Simulation summary

TlAgTeO3 [Iba2]; rev-vdW-DF2; V/N 17.7 Å³ per atom
Al2Ru [I4/mmm]; optB88-vdW; V/N 14.3 Å³ per atom
ordered Ge1.5Sn1.5N4 [R-3m], ε_biax = +1% in the (11-20) plane; DFT-PBEsol; V/N 11.7 Å³ per atom
cubic SnBaO3 [Pm-3m]; AM05; V/N 14.4 Å³ per atom [lab value: volume 13.87 Å³/atom (diffraction)]
Mo4SSe7 [P3m1], +0.8% biaxial strain in the (0001) plane; GFN1-xTB (tight binding) (remark: doubtful: it relaxed to a cell whose proportions differ from the given one's by over 8%); V/N 20.2 Å³ per atom
stannite SnCdCu2S4 [I-42m], ε_biax = +2.4% in the (001) plane; PBE+D3; V/N 21.7 Å³ per atom
B4AsSb3 [Amm2]; PET-OMAD-S (machine-learned potential); V/N 16.7 Å³ per atom
RuZrB [P-62m]; PET-MAD-S 1.6 (machine-learned potential); V/N 13.3 Å³ per atom
ordered Cu2Sb0.5As0.5 [P4mm]; LAK; V/N 16.0 Å³ per atom
Sn4PbS5 [I4/mmm]; PET-OMAD-S (machine-learned potential); V/N 24.0 Å³ per atom
SnZn2Se3 [Immm]; DFT-PBEsol; V/N 20.8 Å³ per atom
MgS [R3m]; DFT (LDA); V/N 22.4 Å³ per atom [lab value: MgS (Fm-3m): volume 17.61 Å³/atom (diffraction)]
NiCo3Fe2 [Cm], ε_biax = +0.75% in the (100) plane; SevenNet-0 (machine-learned potential); V/N 11.0 Å³ per atom
TaN [P63/mmc]; DFT (r2SCAN); V/N 10.8 Å³ per atom [lab value: volume 9.89 Å³/atom (diffraction)]
Ca2TiSiO6 [P4/mmm], +1% uniaxial strain along [110]; SevenNet-l3i5+D3(BJ) (machine-learned potential); V/N 10.5 Å³ per atom [lab value: unstrained Ca2TiSiO6 (Fm-3m): volume 10.17 Å³/atom (diffraction)]
PdCoFe [P3m1], ε_[0001] = -1%, uniaxial; EAM (force field); V/N 12.6 Å³ per atom